Simulation summary

PdNbTi2 in Cmmm / DFT-PBEsol (remark: doubtful: it relaxed to a cell whose proportions differ from the given one's by over 8%) / density of states within about 0.4 eV of the Fermi level: 0.971 states/eV per atom
AgKTe in P-62m / DFT-PBEsol / volume: 26.9 Å³ per atom
ordered Mg0.5Cd0.5Se0.75S0.25 in P1 / DFT (r2SCAN) (remark: doubtful: two programs disagree under PBEsol) / density: 4.434 g/cm³ / lattice constant a: 4.016 Å / lattice constant c: 7.556 Å / mean distance from Se to its 4 nearest neighbours: 2.638 Å
ErPdCu4 in F-43m / DFT-PBEsol / volume: 14.0 Å³ per atom
aluminum nitride (AlN) in P42/mnm / DFT (r2SCAN) / volume: 10.8 Å³ per atom [lab value: AlN (P63mc): volume = 10.43 Å³/atom (diffraction)]
Hf2V2W3 in R-3m / SevenNet-0 (machine-learned potential) (remark: without LO-TO splitting) / top optical phonon: 213 cm⁻¹
Mg3CaSe4 in Cm, -3.6% uniaxial strain along [010] / r2SCAN+D3(BJ) / energy relative to the unstrained cell: 4.643 meV/atom / uniaxial stress, positive in tension: -1.520 GPa
SrLiSb in P63/mmc / DFT-PBEsol / bulk modulus: 36 GPa
WHf3S8 in P-6m2 / r2SCAN+D3(BJ) / lowest optical phonon at the zone centre (negative if imaginary): 13.43 cm⁻¹
AgYS2 in P3m1 / hybrid DFT (HSE06) / calculated smallest direct gap: 3.301 eV
AgKO2 in C2/c / DFT (r2SCAN) (remark: without LO-TO splitting) / top optical phonon: 596 cm⁻¹
ordered Mg0.25Zn0.75S in P3m1, on the lattice of MgCd3S4 / DFT (r2SCAN) (remark: without LO-TO splitting) / top optical phonon: 310 cm⁻¹
AlZn3 in C2/m, +2% biaxial strain in the (010) plane / hybrid DFT (HSE06) (remark: doubtful) / mean Fermi velocity: 14.08 10⁵ m/s
TiSi2C3 in Pmm2 / hybrid DFT (HSE06) / volume: 11.2 Å³ per atom
Cu3Co3La3CaLi2 in C2 / optB88-vdW / density of states within about 0.4 eV of the Fermi level: 0.659 states/eV per atom
VAu3S2Te2 in Cmm2 / M06 / calculated band gap: 1.67 eV
Pt6Ag2B in Fm-3m / DFT (r2SCAN) (remark: doubtful) / density of states within about 0.2 eV of the Fermi level: 0.817 states/eV per atom
fluorite-type lead fluoride / PET-OMAD-S (machine-learned potential) / longitudinal speed of sound in a polycrystal: 3.425 km/s / transverse speed of sound in a polycrystal: 1.551 km/s / elastic Debye temperature: 202.1 K [lab value: longitudinal speed of sound = 3.431 km/s (fluorite, single crystal, 300 K, Hill average of single-crystal constants, ultrasonic pulse), transverse speed of sound = 1.72 km/s (fluorite, polycrystal), Debye temperature = 230 K (fluorite, low-temperature limit)]
hexagonal close-packed ruthenium, +3% uniaxial strain along [11-20], other dimensions held / EAM (force field) (remark: without LO-TO splitting) / top optical phonon: 331 cm⁻¹
LaSrAsS in R3m / DFT-PBEsol / lowest optical phonon at the zone centre (negative if imaginary): 98.30 cm⁻¹
SrBa2H3O3Br3 in R3, +2% uniaxial strain along [11-20] / DFT-PBEsol / volume: 20.5 Å³ per atom
CuGeBi in P3m1 / PET-OMat-S (machine-learned potential) / energy of formation: 0.19 eV per atom
InKSe2 in I-4m2 / AK13 / mean electron mass: 0.39 electron masses
BeNa2GeSe2S2 in C2 / DFT (LDA) / energy of mixing from Na2BeGeSe4 and Na2BeGeS4 in the I-4 structure: 3.056 meV/atom